Calculated properties

Formula  Space group  System  Functional  Result  experiment
SrGa2O4  Cc  -  DFT-PBEsol  volume 14.3 Å³/atom  SrGa2O4 (P21/c): volume = 14.42 Å³/atom (diffraction)
Bi₄AuSn₄Cu  C2, #5  under biaxial strain of +2.4% in the (001) plane  PBE+D3(BJ)  density of states within about 0.2 eV of the Fermi energy 0.549 states/eV per atom  -
AlBN₂  P3m1, #156  under biaxial strain of -3% in the (0001) plane  HSE06@PBE  calculated VBM–CBM gap 4.80 eV  -
SnPbO₂  P4/nmm, #129  under biaxial strain of +0.8% in the (001) plane  DFT (r2SCAN)  calculated lowest direct band-gap energy E_dir 2.057 eV  -
InAlO3  P63/mmc  at 3 GPa  GLLB-SC  calculated VBM–CBM gap 4.52 eV  -
Sn₂Ge₃Si₃  P3m1, #156  -  DFT-PBEsol  modulus of rigidity (Hill average) 37.73 GPa; VRH Young's modulus 94.91 GPa; elastic stiffness coefficient c11 115.6 GPa; elastic stiffness coefficient c12 45.32 GPa; elastic stiffness coefficient c13 30.35 GPa; elastic stiffness coefficient c33 144.9 GPa  -
YSc2In2N5  R3m  +1.5% uniaxial strain along [1-100], other dimensions held  DFT-PBE  calculated VBM–CBM gap 0.75 eV  -
TaTiGe₂Si₂  F222, #22  -2.25% strain along the [100] axis, no transverse cell relaxation  DFT (r2SCAN)  density of states within about 0.2 eV of the Fermi energy 0.257 states/eV per atom; strain energy 8.731 meV per atom; uniaxial stress (tension positive) -8.332 GPa  -
SnCdBr₆  R3, #146  -  r2SCAN+rVV10  calculated lowest direct band-gap energy E_dir 2.292 eV  -
Co3Fe  Pm-3m  -  DFT-PBE  magnetic moment per atom 1.86 Bohr magnetons per atom  -
2H-AlN  -  -  GW (G₀W₀@PBE)  calculated lowest direct band-gap energy E_dir 5.663 eV  band gap = 6.2 eV (wurtzite, 300 K, direct)
GeSiCSn  Pm, #6  under biaxial strain of -1% in the (010) plane  PET-OMat-S (machine-learned potential)  volume 18.6 Å³/atom  -